Computed values

Measurements on unstrained Fe0.25Ni0.75 (Pm-3m) find an ordered moment of 3.1 μB (single crystal, for Fe, 300 K, atomically ordered, neutron scattering). According to revPBE, Ni3Fe (C2/m) (+0.5% biaxial strain in the (001) plane) has a density of states within about 0.2 eV of the Fermi level of 1.257 states/eV per atom, a mean Fermi velocity of 2.494 10⁵ m/s, a spin polarisation near the Fermi level of -74.22 %, a largest spin moment on one atom of 2.863 μB, an energy relative to the unstrained cell of 0.308 meV/atom and a mean in-plane stress, positive in tension of 0.988 GPa. According to PET-OMat-S (machine-learned potential), AlBNP (P3m1) (-2% biaxial strain in the (0001) plane) (remark: without LO-TO splitting) has a highest zone-center phonon of 872 cm⁻¹. At the PET-MAD-S 1.6 (machine-learned potential) level, intermetallic Ti3WIrCu5 (Amm2) (at 8 GPa) shows a volume of 13 Å³ per atom. At the AM05 level, intermetallic NiMoAl10 (P312) (-1% biaxial strain in the (0001) plane) shows a volume of 15 Å³ per atom. When VSe (P63/mmc) is measured, the volume is 16.59 Å³/atom (diffraction). At the LDA level, VSe (vanadium monoselenide) (P63/mmc) (remark: not the ground state) shows a volume of 16 Å³ per atom. According to PBE+D3, In2Ga6Se5S3 (P3m1) (at 1.5 GPa) has a theoretical band gap of 0.8 eV. At the GGA-PBEsol level, InBAl2N4 (P-42m) shows a density of 4.784 g/cm³, a mean distance to the nearest neighbour of 1.771 Å, a lattice constant a of 4.376 Å, a lattice constant c of 4.271 Å and a mean distance from the B site to its 4 nearest neighbours of 1.650 Å. At the PBE+U level, SrCo2P2O8 (P-1) shows a magnetic moment of 0.2 μB per atom. At the GGA-PBE level, SrGaGeH (P3m1) (+2% biaxial strain in the (10-10) plane) shows a lowest optical phonon at the zone centre (negative if imaginary) of 100.1 cm⁻¹. At the r²SCAN level, HfPtSi (hafnium platinum silicide) (F-43m) shows a formation energy of -1.1 eV per atom. At the WC level, CsHgBr3 (cesium mercury bromide) (Pm-3m) (-3% uniaxial strain along [111]) shows an energy relative to the unstrained cell of 2.109 meV/atom and a uniaxial stress, positive in tension of -0.660 GPa. When LuGa3 (Pm-3m) is measured, the Debye temperature is 232 K (cubic AuCu3-type, single crystal, calorimetric, specific heat). At the GGA-PBE level, LuGa3 (Pm-3m) shows an elastic Debye temperature of 261.6 K. At the MACE-MPA-0 (machine-learned potential) level, Sc2InGaSe6 (scandium indium gallium selenide) (P-6m2) shows a bulk modulus of 55 GPa. Experimentally, unstrained Nb4AlC3 (P63/mmc) has a = 3.13, c = 24.121 Å (powder, X-ray diffraction) and a density of 6.97 g/cm³ (ceramic). According to r²SCAN, Nb4AlC3 (niobium aluminum carbide) (P63/mmc) (-2.25% biaxial strain in the (11-20) plane) has a lattice constant a of 3.101 Å, a lattice constant c of 23.71 Å, a density of 7.181 g/cm³, a mean distance to the nearest neighbour of 2.242 Å, a shortest distance from Nb to its first shell of neighbours of 2.130 Å and a longest distance from Nb to its first shell of neighbours of 2.245 Å. According to GW (G0W0@PBEsol), YAlO3 (yttrium orthoaluminate) (R-3c) (started as R3c) has a theoretical band gap of 7.3 eV. At the GGA-PBEsol level, WTiO4 (tungsten titanium oxide) (Cmmm) (+1% biaxial strain in the (010) plane) shows a volume of 11 Å³ per atom.